DFT results

Task: estimate the hybrid DFT (HSE06) result for Ge1 O3 Zr1 (R-3).
Answer: calculated E_gap 2.86 eV

Q: What does DFT (r2SCAN) give for the (010) surface of Mg3HgO4 (Pmn21)?
A: The surface energy per unit area is 1.03 J/m^2.

Q: What does hybrid DFT (HSE06) give for Al6 O11 Sr2 (Pnnm)?
A: The calculated smallest valence-to-conduction band separation at the same k-point is 5.93 eV.

Q: What does r²SCAN+rVV10 give for the (10-14) surface of K1 La1 Te2 (R-3m) (remark: about 0.5 eV less on a face of like energy)?
A: The semilocal EA is 3.02 eV and the ionization potential (semilocal DFT) is 4.94 eV.

Task: estimate the RPBE result for the (111) surface of Hg3 P6 Pd20 (Fm-3m) (remark: on the Pd6Hg side of (111), next to Pd).
Answer: DFT-RPBE H2 dissociation barrier starting from the gas-phase molecule 0.48 eV, H2 dissociation TS energy (RPBE) 0.48 eV and DFT-RPBE energy of side-by-side H2 dissociation products 0.09 eV

Q: What does DFT (r2SCAN) give for B1 Gd1 O3 (C2/c)?
A: The shear modulus is 95 GPa and the Young modulus is 241 GPa.

Task: estimate the DFT (r2SCAN) result for Se4 Ti1 V2 (C2/m).
Answer: mass per unit volume 5.57 g/cm³, signed distance to the hull of all other phases (positive above) 28 meV atom⁻¹ and cohesive energy Ec 4.59 eV/atom

Q: What does r²SCAN+rVV10 give for Sn5 Te7 (C2/m)?
A: The bulk modulus is 31 GPa.

Task: estimate the DFT (r2SCAN) result for Ba1 Mn1 S2 (Pnma).
Answer: net magnetization 0.00 μ_B/atom

Q: What does HSE06+D3 give for Re1 Te2 (P-1)?
A: The mean atomic volume is 23.6 Å^3/atom.

Task: estimate the DFT (r2SCAN) result for the (001) surface of B8 P8 Pd1 Si15 (C2).
Answer: surface energy per unit area 1.37 J/m^2

Task: estimate the r²SCANh result for B1 C15 Mg32 (Im-3m).
Answer: mass per unit volume 2.50 g/cm³ and signed distance to the hull of all other phases (positive above) 203 meV atom⁻¹

Q: What does r²SCAN+rVV10 give for Hf2VTe2 (I4/mmm)?
A: The formation enthalpy is -0.61 eV/atom.

Q: What does DFT (r2SCAN) give for Bi1 H1 Rh3 (Pm-3m)?
A: The mass per unit volume is 13.05 g/cm³, the signed distance to the hull of all other phases (positive above) is 0 meV atom⁻¹, the cohesive energy Ec is 4.27 eV/atom and the Fermi-level density of states is 0.61 per eV per atom.

Task: estimate the DFT (r2SCAN) result for LaCuIn4 (Cmcm).
Answer: bulk modulus 64 GPa

Task: estimate the DFT (r2SCAN) result for LaIr (Cmcm).
Answer: formation enthalpy -0.74 eV/atom

Task: estimate the hybrid DFT (HSE06) result for rocksalt SrTe (Fm-3m).
Answer: calculated E_gap 2.44 eV
Experimentally, it has a smallest direct gap of 3.6 eV (optical spectroscopy).

Q: What does HSE06, as a correction to r²SCAN+rVV10 give for the (100) surface of Cu2BeGeTe4 (I-4)?
A: The HSE06 ionization potential is 4.80 eV.

Task: estimate the DFT (r2SCAN) result for ZrBi2 (Pnnm).
Answer: mean atomic volume 27.3 Å^3/atom

Q: What does DFT (r2SCAN) give for the (100) surface of Sb1 Sc1 Zr2 (I-4)?
A: The surface energy per unit area is 1.37 J/m^2.

Task: estimate the hybrid DFT (HSE06) result for tetragonal SrHfO3 (I4/mcm).
Answer: calculated smallest valence-to-conduction band separation at the same k-point 5.79 eV, mass per unit volume 7.62 g/cm³ and signed distance to the hull of all other phases (positive above) 8 meV atom⁻¹
As measured, SrHfO3 (Pnma) has a band gap of 6.1 eV (film, spectroscopic ellipsometry). As measured, SrHfO3 (orthorhombic perovskite, Pnma) has a density of 7.6 g/cm³.

Q: What does DFT (r2SCAN) give for the Li interstitial in A15 Nb3Si?
A: The E_bind (single Li interstitial) is -2.57 eV, the insertion voltage V_ins (one Li atom added) is -2.57 V, the effective volume of one added lithium atom is 13.4 Å3 and the difference in total cell magnetic moment (with minus without one interstitial Li atom) is 0.00 μ_B.

Task: estimate the DFT (r2SCAN) result for the (10-1) surface of Bi4 Mg1 O8 (P-1).
Answer: surface energy per unit area 0.39 J/m^2

Q: What does HSE06 with spin-orbit coupling where it matters, averaged at 300 K, over all directions give for Ag1 In1 S2 (Pna2_1)?
A: The average effective mass of holes with the HSE06 hybrid functional is 1.14 m₀.